Compound & Space group & measured & Method & Volume [Å³/atom] \\
\hline
orthorhombic tridymite (SiO2) & C222_1, no. 20 & volume 15.08 Å³/atom (diffraction) & non-SCC DFTB (tight binding) & 13.9 \\
hexagonal ordered AlSe0.5S0.5 & P-6m2, no. 187 & - & MACE-MPA-0+D3(BJ) (machine-learned potential) & 23.9 \\